Simulation summary

Compound & Symmetry & System & Functional & Remark & Result & experiment \\
\hline
HfMoCN & Pm & +1.5% biaxial strain in the (001) plane, other dimensions held & PBEsol & doubtful & energy relative to the unstrained cell 10.05 meV/atom & - \\
ScAu2 & I4/mmm, tetragonal & - & PBE & - & energy of formation -0.83 eV per atom & formation enthalpy -250.2 kJ/mol (high-temperature direct synthesis calorimetry) \\
Pb2SSe & R-3m & - & PBE & - & elastic constant C33 74.16 GPa; elastic constant C44 41.22 GPa; Poisson's ratio (Hill average) 0.259; longitudinal speed of sound in a polycrystal 3.386 km/s; transverse speed of sound in a polycrystal 1.931 km/s; elastic Debye temperature 209.1 K & - \\
ZnAl2 & P-3m1, trigonal & -3% biaxial strain in the (0001) plane & r²SCAN & doubtful: the k-mesh, or the interpolation on it, may be too coarse; without LO-TO splitting & top optical phonon 280 cm⁻¹ & - \\
LaFeSe3 & Pm-3m, cubic & - & SevenNet-l3i5 (machine-learned potential) & without LO-TO splitting & top optical phonon 175 cm⁻¹ & - \\
Pb2GaSbO6 & P4/mmm, tetragonal & -1% biaxial strain in the (100) plane & PBEsol & - & energy relative to the unstrained cell 2.478 meV/atom; mean in-plane stress, positive in tension -3.248 GPa & - \\
Zr3N2O3 & Cmc21, orthorhombic & -2.25% biaxial strain in the (001) plane, other dimensions held & r²SCAN & - & mean in-plane stress, positive in tension -11.49 GPa & - \\
hexagonal molybdenum phosphide & - & -0.8% uniaxial strain along [0001] & PBE & - & density of states within about 0.2 eV of the Fermi level 0.418 states/eV per atom; mean Fermi velocity 5.883 10⁵ m/s; energy relative to the unstrained cell 1.189 meV/atom; uniaxial stress, positive in tension -3.178 GPa & - \\